DFT results

| compound | symmetry | system | functional | remark | result | experiment |
|---|---|---|---|---|---|---|
| Sn2SiGe2 | P1 | - | r²SCAN | doubtful: the average over energy may be far from the value at the Fermi level itself, and can even change the other way | DOS near E_F (about ±0.4 eV) 0.062 states/eV per atom | - |
| (010) La4N2O3 surface | C2/m | 5.5 Å film | r²SCAN | - | γ_surf 1.23 J m⁻² | - |
| TiCoCu2 | P4/mmm | - | PBEsol+DMFT | - | largest local d moment surviving at long times in the paramagnet 0.312 Bohr magnetons; largest instantaneous d-electron local moment 1.654 Bohr magnetons; effective mass enhancement 1.226 | - |
| Zr3NbGa2C2 | P3m1 | - | PET-OMAD-S (machine-learned potential) | - | B_0 132 GPa | - |
| Y3Zn9Al2 | C2/m | Cd substituting for Al, 1 in 4 | HSE | - | DOS near E_F (about ±0.4 eV) 0.370 states/eV per atom | - |
| (010) Cd2ZnSe3 surface | Imm2 | 6.3 Å film | GGA-PBEsol | - | calculated E_g 1.47 eV | bulk Cd2ZnSe3 (alloy, P63mc): band gap 1.99 eV (295 K, photoluminescence) |
| Ga4AlN4P | Imm2 | neutral P vacancy, 50-atom cell | HSE | - | DOS near E_F (about ±0.4 eV) 0.077 states/eV per atom | - |
| pyrite-type GeN2 | Pa-3 | Ru substituting for Ge, 1 in 16 | r²SCAN | - | calculated maximum bandgap in the neighbourhood of the Fermi energy 2.281 eV; calculated HOMO-LUMO gap 0.150 eV | - |
| MnGa | R-3m | Fe_Mn defect (site 1 of 3), 1 in 13 | r²SCAN | - | DOS near E_F (about ±0.4 eV) 0.597 states/eV per atom; spin polarisation near the Fermi level -44.94 %; total spin magnetic moment of the cell 40.82 Bohr magnetons; maximum site-projected spin moment 3.481 Bohr magnetons | - |
| Zr5InPb3 | P63/mcm | Na substituting for Zr (7-fold site), 1 in 20 | HSE | - | DOS near E_F (about ±0.4 eV) 0.537 states/eV per atom | - |
| Co2Os2Ga | Cm | - | DFT-LDA | - | DOS near E_F (about ±0.4 eV) 1.105 states/eV per atom | - |
| Hf2InN | R3m | (11-20) surface, 9.6 Å film | HSE | - | work function Φ 3.41 eV | - |
| SnSSe | R3m | neutral Se vacancy (site 1 of 2), 24-atom cell | HSE | - | calculated maximum bandgap in the neighbourhood of the Fermi energy 1.008 eV; calculated HOMO-LUMO gap 1.008 eV | SnSSe (alloy, P-3m1): band gap 1.59 eV (nanostructure, diffuse reflectance) |
| BaMo2O6 | C2/m | - | OFR2 | - | electron effective mass 2.33 m0 | - |
| In6AlAs5Sb2 | P1 | neutral Cu_i defect, 28-atom cell, from the pure elements | PBEsol+D3 | doubtful: it includes the strain energy of another functional's geometry | ΔE_f 1.79 eV | - |
| In2Al2P3As | P3m1 | Si_Al defect (next to 1 As and 3 P), 1 in 8 | r2SCAN+D3(BJ) | doubtful: the moment doesn't fit the electron count, so bands are partly filled on this k-mesh | total spin magnetic moment of the cell 0.556 Bohr magnetons; maximum site-projected spin moment 0.115 Bohr magnetons | - |